Calculated properties

DD-r2SCANH+SOC predicts that PbO [Pnma] (at 1 GPa) has a calculated smallest direct gap of 2.822 eV. Experimentally, PbO (P4/nmm) at ambient pressure has a smallest direct gap of 2.84 eV (300 K, optical absorption). hybrid DFT (HSE06) gives ordered Sr0.25Ca0.75S [R-3m, rhombohedral] a calculated smallest direct gap of 4.176 eV. TPSS predicts that zinc-blende CdS has a calculated smallest direct gap of 1.273 eV. As measured, it has a band gap of 2.4 eV (zincblende, 300 K, direct). HSE06+D3 predicts that InGa3Te3S [P3m1, trigonal] (at 1 GPa) has a calculated smallest direct gap of 1.243 eV.